Simulation summary

CuPt-ordered In₂SbAs, (112̄0) surface plane, 8.9 Å thick film
functional: LDA
ionisation energy: 4.9 eV

trigonal indium oxide in P3₁21, (0001) surface plane, 4.9 Å thick film
functional: AM05
ionisation energy: 6.5 eV
expt.: In2O3 (Ia-3): ionisation energy = 8.15 eV

2H-WTe2 in P63/mmc, sheet, 1 layer
functional: HSE06@PBE
ionisation energy: 4.7 eV

rhombohedral In₂CS in R3m, (112̄0) surface plane, 5.8 Å thick film
functional: LDA
ionisation energy: 5.0 eV

CuPt-ordered InAlP₂ in R3m, (112̄0) surface plane, 4.0 Å thick film
functional: GGA-PBE
ionisation energy: 5.7 eV

InAlSbAs in P3m1, (11-20) surface, 10.9 Å film
functional: vdW-DF-C09
ionisation energy: 4.9 eV

monoclinic In₂GaAlAs₄ in Cm, (010) surface plane, 10.5 Å thick film
functional: MS2
ionisation energy: 5.2 eV

monoclinic zirconium diselenide in P2₁/c, (100) surface plane, 12.8 Å thick film
functional: GGA-PBEsol
ionisation energy: 5.5 eV
expt.: ZrSe2 (P-3m1): ionisation energy = 6.12 eV (single crystal, (001) face, photoemission)

triclinic arsenic trisulfide in P1̄, atomically thin sheet, 2 ML
functional: HSE06@PBE
ionisation energy: 6.1 eV

alpha-germanium telluride in R3m, (112̄0) surface plane, 8.3 Å thick film
functional: GGA-PBEsol
ionisation energy: 4.6 eV

beta-germanium nitride, (0001) surface plane, 7.7 Å thick film
functional: LDA
ionisation energy: 6.1 eV

β-Si3N4 in P63/m, (0001) surface, 7.3 Å film
functional: PBE+D3(BJ)
ionisation energy: 5.8 eV

trigonal AlBN₂ in P3m1, (112̄0) surface plane, 10.0 Å thick film
functional: GGA-PBEsol
ionisation energy: 5.1 eV

tetragonal zinc tin antimonide in I4̄2d, (110) surface plane, 4.4 Å thick film
functional: GGA-PBE
ionisation energy: 4.7 eV

NaCl-type barium oxide, (001) surface plane, 8.4 Å thick film
functional: rev-vdW-DF2
ionisation energy: 3.3 eV
expt.: BaO (Fm-3m): ionisation energy = 5 eV (photoemission threshold)

monoclinic zinc tungstate, (001) surface plane, 7.5 Å thick film
functional: HSE06
ionisation energy: 8.7 eV